Calculated properties

Q: What does HSE06+D3(BJ) give for PdO2F2 [No. 2]?
A: The calculated band-gap energy is 2.13 eV.

Task: estimate the MS2 result for Fe2Pt7 [No. 162] (+1.5% [0001] uniaxial strain).
Answer: calculated band-gap energy 0.00 eV

Q: What does HSE give for BaSrCa2Zn4Ge4 [No. 12]?
A: The calculated band-gap energy is 0.00 eV.

Q: What does GAM give for La5PSb4 [No. 139]?
A: The calculated band-gap energy is 0.00 eV.

Q: What does AM05 give for Hg2ZnTe3 [No. 71]?
A: The calculated band-gap energy is 0.00 eV.

Task: estimate the r²SCAN result for FePd4Zn [No. 123] ([110], [001] shear strain component = +2.4%) (remark: not the ground state).
Answer: calculated band-gap energy 0.00 eV

Task: estimate the OFR2 result for Co3CuAl4 [P4/mmm].
Answer: calculated band-gap energy 0.00 eV

Task: estimate the TASK result for Ta2Ir2Al [No. 127] (in the unit cell of Ta2Co2Al).
Answer: calculated band-gap energy 0.00 eV

Task: estimate the r²SCAN result for Hf2Ir2Co2GaAl [No. 115] ((001)-plane biaxial strain: -2.4%, cell clamped out of plane).
Answer: calculated band-gap energy 0.00 eV

Task: estimate the SCAN result for Nb2MoTe6 [No. 12].
Answer: calculated band-gap energy 0.00 eV

Q: What does HSE give for GaAl4PAs4 [No. 44]?
A: The calculated band-gap energy is 2.12 eV.

Task: estimate the GW (G0W0@r²SCAN) result for C5H8Te3 [No. 15] (pressure: 2 GPa).
Answer: calculated band-gap energy 1.74 eV

Q: What does HSE give for TaNbRh6 [No. 123] (biaxial ε∥ = -4.5%, (001) plane)?
A: The calculated band-gap energy is 0.00 eV.

Q: What does rSCAN give for CTe2 (carbon ditelluride) [No. 136] (pressure: 2 GPa) (remark: doubtful: the gap is so narrow that the bands may be crossed or inverted)?
A: The calculated band-gap energy is 0.13 eV.

Task: estimate the HSE result for SnPb7Se4Te4 [No. 6].
Answer: calculated band-gap energy 0.72 eV

Task: estimate the r²SCAN result for BAl6P2As5 [No. 44] ((001)-plane biaxial strain: +1%, cell clamped out of plane).
Answer: calculated band-gap energy 0.97 eV

Q: What does GGA-PBEsol give for TaCo4Ti5 [P4/mmm]?
A: The calculated band-gap energy is 0.00 eV.

Q: What does GGA-PBEsol give for BaCdMnZn2As2O2 [No. 107]?
A: The calculated band-gap energy is 0.00 eV.

Q: What does OFR2 give for PbGe4O9 (lead tetragermanate) [No. 5] (+1.2% [100] uniaxial strain)?
A: The calculated band-gap energy is 3.81 eV.

As measured, unstrained SiO2 (phase not stated) has a band gap of 9.0 eV (indirect).
Q: What does BEEF-vdW give for SiO2 [P212121] (+2% biaxial strain in the (010) plane)?
A: The calculated band-gap energy is 5.53 eV.

Task: estimate the MS-B86bl result for Mn7Os [No. 139].
Answer: calculated band-gap energy 0.00 eV

Q: What does HSE give for MgAsF5 [No. 71]?
A: The calculated band-gap energy is 3.41 eV.

Task: estimate the GGA-PBEsol result for Sr2CaCoS6 [P21/c] (spins alternating (001) planes).
Answer: calculated band-gap energy 0.00 eV

Q: What does r²SCAN give for layered lithium chromium oxide [No. 166] (ferromagnetic (0001) sheets with alternating magnetization)?
A: The calculated band-gap energy is 2.46 eV.

As measured, BaCu2Se2 (Pnma) has a band gap of 1.63 eV (diffuse reflectance).
Task: estimate the BEEF-vdW result for BaCu2Se2 [Pnma].
Answer: calculated band-gap energy 0.56 eV

Q: What does HSE give for ZnTiBr6 [No. 148]?
A: The calculated band-gap energy is 2.00 eV.

Q: What does HSE give for K6AsBi [No. 187] ((10-10)-plane biaxial strain: +1%, cell clamped out of plane)?
A: The calculated band-gap energy is 0.47 eV.

Q: What does r²SCAN give for ScTi3Bi2P2 [P-6m2] (P3m1 order with 28% unlike pairs)?
A: The calculated band-gap energy is 0.00 eV.

Q: What does SCAN+rVV10 give for Te3As4 [No. 166] (biaxial ε∥ = +2.4%, (0001) plane)?
A: The calculated band-gap energy is 0.00 eV.

Task: estimate the PBEsol+DMFT result for PdNi2 [P-3m1] (+1.5% biaxial strain in the (0001) plane, other dimensions held).
Answer: calculated band-gap energy 0.00 eV

Q: What does HSE give for CdAlSbS [No. 160]?
A: The calculated band-gap energy is 1.03 eV.

Task: estimate the HSE result for V4AlSn [No. 97].
Answer: calculated band-gap energy 0.00 eV